Simulation summary

In the lab, GaP (F-43m) shows a shear modulus of 55.3 GPa (isotropic average of measured elastic constants) and a Young's modulus of 140 GPa. GaP (gallium phosphide) in No. 166 was studied in PET-OMat-S+D3(BJ) (machine-learned potential), where its Voigt–Reuss–Hill shear modulus equals 48.14 GPa, its VRH-averaged elastic modulus E equals 118.8 GPa, its elastic stiffness c11 equals 142.6 GPa, its elastic stiffness c12 equals 41.95 GPa, its elastic stiffness c13 equals 30.61 GPa and its elastic stiffness c33 equals 178.9 GPa.

BaCaNb2O6 (barium calcium niobium oxide) in No. 44 was studied in RPBE, where its computed E_gap equals 0.0 eV.

NbTaC2 (niobium tantalum carbide) in No. 123 was studied in optB86b-vdW, where its mean atomic volume equals 11 A^3/atom.

Within GGA-PBE, Sc2MnRh5C2 (scandium manganese rhodium carbide) in No. 127 is found to have an a-axis lattice constant of 9.228 Å and a c of 3.106 Å.

tetragonal LiInO2 (+3% (001) biaxial strain, out-of-plane dimension fixed) was studied in PBEsol+D3(BJ) (remark: doubtful), where its direction-averaged hole mass mh (harmonic mean) equals 1.377 mₑ.

ZnTiCS in No. 160 was studied in SevenNet-l3i5 (machine-learned potential), where its bulk modulus K equals 54 GPa.

NbRuRhCo intermetallic in No. 47 was studied in LDA (remark: doubtful: it includes the strain energy of another functional's geometry), where its formation enthalpy equals -0.3 eV atom⁻¹.

Li2O in Fm-3m was studied in PET-MAD-S 1.6 (machine-learned potential), where its lowest zone-centre optic mode frequency (negative when imaginary) equals 466.1 1/cm.

rhombohedral LaAlO3 (+2% [0001] uniaxial strain) was studied in GGA-PBEsol (remark: without LO-TO splitting), where its top zone-centre optical mode equals 744 1/cm.

Within GGA-PBEsol, HfSi in P63/mmc (started as NiAs type) is found to have a computed E_gap of 0.0 eV.

SnCdSeTe in No. 123 was studied in GGA-PBE, where its lowest zone-centre optic mode frequency (negative when imaginary) equals -51.95 1/cm.

When ZnIn2S4 (P63mc) is measured, the band gap is 2.29 eV (hexagonal layered, powder, UV-Vis diffuse reflectance). ZnIn2S4 (zinc indium sulfide) in No. 186 was studied in r2SCAN+rVV10, where its computed E_gap equals 0.5 eV.

AgMgAuSn intermetallic in No. 216 was studied in rev-vdW-DF2, where its mean atomic volume equals 20 A^3/atom.

In experiments on KFeSe2 (C2/c), the ordered moment is 3 μB (for Fe, moment perpendicular to chain). Within HSE, KFeSe2 in C2/c is found to have a computed min. direct gap of 2.098 eV and a maximum local spin moment of 3.515 Bohr magnetons.

Ni7AuIn4 in P2/m was studied in LDA, where its density of states within about 0.4 eV of the Fermi energy equals 0.706 states/eV per atom.

InAlPAs in Pmm2 was studied in GGA-PBEsol (remark: doubtful), where its relative permittivity εr (electronic contribution, averaged over directions) equals 10.63 and its long-wavelength index of refraction (isotropic average) equals 3.261.

Within HSE06@PBE, InAlO3 (indium aluminum oxide) in No. 194 is found to have a computed E_gap of 4.2 eV.

As measured, NbN (Fm-3m) has a plasma energy of 7.17 eV (film, 295 K, Drude-Lorentz fit to published optical spectra). WC-type NbN in P-6m2 was studied in GGA-PBEsol (remark: doubtful), where its Drude plasma frequency for light polarized along c equals 1.421 eV.

AgBS2 in No. 122 was studied in MACE-MPA-0 (machine-learned potential), where its mean atomic volume equals 16 A^3/atom.

Within PBE+D4, CdHgSTe in No. 25 (+2% (001) biaxial strain, out-of-plane dimension fixed) is found to have a computed E_gap of 0.0 eV.

Within LDA, La4O4SSe in No. 10 (remark: doubtful) is found to have an average electron effective mass of 0.92 mₑ.

SrPtIn2 intermetallic in No. 63 (shear strain of +4.5% between the [001] and [100] directions) was studied in GGA-PBE, where its computed E_gap equals 0.0 eV.

Within GGA-PBE, Ba2LaIrO6 (barium lanthanum iridium oxide) in No. 148 is found to have a formation enthalpy of -2.3 eV atom⁻¹.

zinc-blende SiGe in No. 216 was studied in PBEsol+SOC, where its mean atomic volume equals 21 A^3/atom.

HgBr (mercury bromide) in No. 225 was studied in rSCAN, where its density of states within about 0.2 eV of the Fermi energy equals 0.555 states/eV per atom and its avg. Fermi velocity vF equals 6.545 10⁵ m/s.

Within GGA-PBEsol, MnNiTe2 (manganese nickel telluride) in No. 166 is found to have an a-axis lattice constant of 3.799 Å, a c of 18.97 Å, a density ρ of 7.746 g/cm^3 and a mean nearest-neighbour distance of 2.672 Å.

Within MACE-MPA-0 (machine-learned potential), cubic perovskite YAlO3 is found to have a lowest zone-centre optic mode frequency (negative when imaginary) of -47.16 1/cm.

Within rev-vdW-DF2, WMoSe2Te2 in No. 8 (-2.4% [010] uniaxial strain) is found to have a strain energy per atom of 6.549 meV/atom and a σ (uniaxial, tension positive) of -3.837 GPa.

A sheet of Ta3NbSe8 was studied in GGA-PBE (remark: doubtful: it includes the strain energy of another functional's geometry), where its formation enthalpy equals -0.8 eV atom⁻¹.

Within r²SCAN, monoclinic NaOH in P21/m (+1% biaxial strain in the (001) plane) (remark: without LO-TO splitting) is found to have a top zone-centre optical mode of 3807 1/cm.

Within GGA-PBEsol, GeSi2N4 in No. 6 (under 10 GPa pressure) is found to have a direction-averaged hole mass mh (harmonic mean) of 1.148 mₑ.

Within HSE, VSe (vanadium selenide) in No. 63 ((001) biaxial strain, ε = +3%) is found to have a maximum local spin moment of 2.376 Bohr magnetons.